First-principles data

## β-bismuth(III) oxide
DFT (r2SCAN) results
volume: 17.4 Å³ per atom
observed: volume 16.91 Å³/atom (diffraction)

## calcium iron telluride (CaFeTe2) in R-3m
DFT (r2SCAN) results
volume: 27.4 Å³ per atom

## Li3Sc4Cr3O6(CO3)6 in P-1
DFT (r2SCAN) results
volume: 10.2 Å³ per atom

## platinum gallium silicide (PtGaSi2) in P-3m1
DFT (r2SCAN) results
volume: 17.7 Å³ per atom

## niobium oxyphosphate (NbPO5) in C2/c
DFT (r2SCAN) results
volume: 11.2 Å³ per atom
observed: NbPO5 (P4/n): volume 11.97 Å³/atom (diffraction)

## chromium aluminum carbide (Cr3AlC) in Pm-3m
DFT (r2SCAN) results
volume: 12.3 Å³ per atom

## Li2TaO3(OH) in I-4
DFT (r2SCAN) results
volume: 9.6 Å³ per atom

## hafnium tungsten nitride (HfWN3) in Pnma
DFT-PBEsol results
volume: 10.8 Å³ per atom